Crystal, Symmetry, System, experimental value, Method, Remark, Result
ZrNbC2, R-3m, under uniaxial strain of +0.75% in the [0001] direction, -, optB88-vdW, -, DOS at EF 0.342 states/eV per atom; average electron speed at the Fermi level 6.576 10⁵ m/s
ordered Hf0.5Zr0.5N, Amm2, -, -, PBE, -, "near-Fermi-level density of states (DOS, window half-width ≈ 0.4 eV) 0.252 states/eV per atom"
WAsI, Pm, -, -, r²SCAN+D3(BJ), -, unit cell dimension a 6.242 angstrom; b-axis length 3.429 angstrom; unit cell dimension c 13.21 angstrom; volumetric mass density 9.064 g/cc; average nearest-neighbour interatomic distance 2.635 angstrom; angle between the a and c axes of the conventional cell 90.78 °
CdHgPCl, Pmm2, ε_biax = -2.4% in the (010) plane, -, PBE, doubtful, harmonic average of the effective mass of holes over crystal directions 0.478 m₀
ordered Rb0.6Na0.4Br, I4/mmm, -, -, RPBE, -, electron effective mass 0.42 m₀
Cu2ZnTiS4, I-42m, -, -, PET-MAD-S 1.6 (machine-learned potential), -, modulus of rigidity (Hill average) 21.04 GPa; aggregate Young's modulus Y (VRH) 58.18 GPa; elastic stiffness constant C11 100.0 GPa; elastic stiffness constant C12 78.59 GPa; elastic stiffness constant C13 71.76 GPa; elastic stiffness constant C33 98.20 GPa
Al3P2As, P3m1, -, -, B3LYP, -, calculated E_gap 2.82 eV
InGa4YN6, P3m1, ε_biax = -1% in the (0001) plane, -, PET-OMat-S (machine-learned potential), -, cell volume per atom 13.3 Å³ per atom
ordered Sn0.125Ge0.875, Cm, P = 0.5 GPa, -, PET-MAD-S 1.6 (machine-learned potential), -, cell volume per atom 24.3 Å³ per atom
Cd6S5Se, Cm, +3% biaxial strain in the (001) plane, -, PBEsol, -, unit cell dimension a 15.80 angstrom; b-axis length 4.284 angstrom; unit cell dimension c 9.536 angstrom; volumetric mass density 4.889 g/cc; average nearest-neighbour interatomic distance 2.549 angstrom; minimum distance from Se to its nearest neighbors 2.629 angstrom
Pb3CdS4, R-3m, -, -, LDA, -, harmonic average of the effective mass of holes over crystal directions 0.238 m₀
Ba4Cu2O3Se3, Cm, -, -, MACE-MPA-0 (machine-learned potential), doubtful: it relaxed to a cell whose proportions differ from the given one's by over 8%, cell volume per atom 26.1 Å³ per atom
BaSrTi2O6, P4/mmm, -, -, PBEsol, -, unit cell dimension a 5.576 angstrom; unit cell dimension c 3.937 angstrom; volumetric mass density 5.652 g/cc; average nearest-neighbour interatomic distance 2.131 angstrom
CaZn3S4, P3m1, -, -, PBEsol, -, wavenumber of the lowest-lying optical phonon at the Brillouin zone centre (negative if imaginary) 19.15 cm^-1
vacancy-ordered double perovskite Cs2SnCl6, Fm-3m, +1% biaxial strain in the (001) plane, "unstrained Cs2SnCl6 (vacancy-ordered double perovskite, Fm-3m): highest zone-centre phonon 308 cm⁻¹ (powder, Raman spectroscopy)", PBEsol, without LO-TO splitting, highest phonon wavenumber at q = 0 (without LO–TO splitting) 283 cm^-1
MoFeNi2, Pmmm, -, -, MACE-MPA-0 (machine-learned potential), -, compression modulus 194 GPa